DFT results

compound & symmetry & system & functional & remark & result & observed \\
\hline
BaSr2S3 & #71 & - & PET-OMat-S (machine-learned potential) & without LO-TO splitting & top zone-centre optical mode 215 cm-1 & - \\
Ba2In2O5 & #123 & - & LC-ωPBE+SOC & - & calculated smallest direct gap 7.519 eV & Ba2In2O5 (Ima2): optical gap = 2.94 eV (at an unstated temperature, by diffuse reflectance spectroscopy, on a polycrystal) \\
Y4CuIr3 & #229 & - & PET-OMAD-S (machine-learned potential) & - & E_form -0.65 eV per atom & - \\
SrMg2Al2 & I4/mmm & - & PET-MAD-S 1.6 (machine-learned potential) & - & atomic volume 25.6 Å3/atom & - \\
Mg2CdHgSe4 & Pm & +1% biaxial strain in the (100) plane & MACE-MPA-0 (machine-learned potential) & - & atomic volume 30.6 Å3/atom & - \\
LiMg2Ir3Ni3Ga3 & #44 & - & BEEF-vdW & - & average DOS within approximately ±0.4 eV of the Fermi level 0.362 states/eV per atom; ΔE_mix vs. F-43m MgIrNiGa and F-43m LiIrNiGa -2.839 meV atom⁻¹ & - \\
Ag2HgSiTe4 & I-42m & - & DFT-PBEsol & - & VRH shear modulus G 14.57 GPa; isotropic Young's modulus in the Voigt–Reuss–Hill (VRH) scheme 39.72 GPa; elastic tensor component C11 60.86 GPa; elastic tensor component C12 41.18 GPa; elastic tensor component C13 43.17 GPa; elastic tensor component C33 58.81 GPa & - \\
ordered Sn0.5Ge0.5C & #65 & - & DFT-r2SCAN & - & density 6.125 g/cm³; average nearest-neighbor distance 2.029 angstrom; lattice constant a 8.098 angstrom; cell parameter along the b axis 8.531 angstrom; c-axis lattice parameter 3.381 angstrom; average distance d_avg from Ge to the 4 nearest atoms 1.999 angstrom & - \\
V4CrNi & #123 & - & DFT-PBEsol & - & lowest zone-center optical phonon frequency (negative if imaginary) 108.3 cm-1 & - \\
IrRhCdPb & #216 & on the lattice of IrRhCdGa & DFT-HSE06 & without LO-TO splitting & top zone-centre optical mode 219 cm-1 & - \\
SnTiGe2Te2 & #99 & - & DFT-PBEsol & - & atomic volume 21.9 Å3/atom & - \\
CaZrP2O8 & C2/m & - & DFT-r2SCAN & - & lowest zone-center optical phonon frequency (negative if imaginary) 37.42 cm-1; average high-frequency dielectric constant 2.967; n∞ (orientational average) 1.723 & - \\
Sr2Mg2PdPtSi4 & C222 & +2.25% biaxial strain in the (100) plane & OFR2 & - & atomic volume 19.8 Å3/atom & - \\
BaAl2PbO6 & R-3 & - & MACE-MPA-0 (machine-learned potential) & - & incompressibility 98 GPa & - \\
Zn6S5Te & #156 & - & MS2 & doubtful: it includes the strain energy of another functional's geometry & E_form -0.70 eV per atom & - \\
Mn3Co4Ge2 & #164 & - & DFT (LDA) & - & average DOS within approximately ±0.2 eV of the Fermi level 0.675 states/eV per atom; spin polarization near the Fermi level 9.27 %; largest atomic spin magnetic moment 2.884 μB & - \\
Fe5NiGa2 & #139 & -3% biaxial strain in the (100) plane & optB86b-vdW & - & magnetization M 1.45 μB/atom & - \\
Al2B3N5 & #160 & -0.75% biaxial strain in the (0001) plane & DFT-HSE06 & - & calculated band gap 3.92 eV & - \\
ScCo2BSi & I4mm & - & SevenNet-l3i5 (machine-learned potential) & - & elastic tensor component C44 77.50 GPa; Poisson's ratio (Voigt–Reuss–Hill average) 0.336; longitudinal sound velocity vl (polycrystalline) 7.287 km/s; transverse sound velocity vt of the polycrystalline aggregate 3.624 km/s; ΘD (elastic) 532.0 K & - \\
MgSiPSb & #24 & on the lattice of MgSiPAs & DFT-HSE06 & - & lowest zone-center optical phonon frequency (negative if imaginary) 49.25 cm-1 & - \\
zinc-blende SiGe & F-43m & at 4.5 GPa & TASK & - & calculated smallest direct gap 2.859 eV & - \\
ordered Cd0.25Hg0.25Zn0.5Te & #8 & +2% uniaxial strain along [100], other dimensions held & DFT-HSE06 & - & calculated band gap 1.13 eV & - \\
La2Ni2Ga & #71 & on the lattice of Y2Ni2Ga & DFT-r2SCAN & - & calculated band gap 0.00 eV & - \\
Ta2NbN3 & #46 & - & DFT-HSE06 & doubtful: it includes the strain energy of another functional's geometry & E_form -1.30 eV per atom & - \\